First-principles data

Q: What does DFT-r2SCAN give for 1T-PtSe2?
A: The mean density of states in a window of roughly ±0.2 eV centred on EF is 0.195 states/eV per atom and the average Fermi velocity is 4.648 10⁵ m/s.

Task: estimate the r²SCAN+D3(BJ) result for 1T-SnS2 ((0001) plane strained biaxially by -2.4%).
Answer: volume per atom 22.2 A^3/atom

Task: estimate the r²SCAN+D4 result for Hg3 Rb5 [P3m1].
Answer: theoretical bandgap energy 0.00 eV

Task: estimate the DFT-PBEsol result for Cu3 Ni1 [Cmmm] (pressurized to 6 GPa).
Answer: volume per atom 10.8 A^3/atom

Q: What does WC give for S1 Se4 Zn5 [I-4m2]?
A: The volume per atom is 22.3 A^3/atom.

Task: estimate the r²SCANh result for tiemannite (HgSe) ((111) in-plane biaxial strain of +2.4%, no out-of-plane cell relaxation).
Answer: theoretical bandgap energy 0.23 eV
In the lab, unstrained HgSe (F-43m) shows a band gap of 0.0 eV (zero-gap material).

Task: estimate the DFT-PBE result for cubic perovskite BaTiO3.
Answer: volume per atom 13.2 A^3/atom
When it is measured, the volume is 12.86 Å³/atom (diffraction).

Q: What does HSEsol give for S6 Sn2 V1 [P-3m1] (pressurized to 2 GPa)?
A: The magnetic moment is 0.11 μB per atom.

Q: What does DFT-PBEsol give for Al1 B1 La3 [Pm-3m]?
A: The mean density of states in a window of roughly ±0.2 eV centred on EF is 1.018 states/eV per atom.

Task: estimate the LAK result for Fe1 S2 Se2 Ta1 [P-6m2].
Answer: mean density of states in a window of roughly ±0.2 eV centred on EF 0.653 states/eV per atom, spin polarization near the Fermi level -7.83 % and largest on-site spin moment 2.813 Bohr magnetons

Task: estimate the WC result for Pt3Fe [Pm-3m] (on the lattice of Co3Fe).
Answer: mean density of states in a window of roughly ±0.2 eV centred on EF 1.101 states/eV per atom, average Fermi velocity 3.874 10⁵ m/s, spin polarization near the Fermi level -15.34 % and largest on-site spin moment 2.201 Bohr magnetons
In experiments on unstrained Pt3Fe (Cu3Au type, Pm-3m), the ordered moment is 3.3 μB (for Fe, 0 K, saturation moment).

Q: What does SevenNet-0 (machine-learned potential) give for Ga1 In1 N1 Sb1 [Pmm2] (remark: doubtful: it relaxed to a cell whose proportions differ from the given one's by over 8%)?
A: The minimum optical phonon frequency ω_min at the Γ point (imaginary modes negative) is 42.68 1/cm.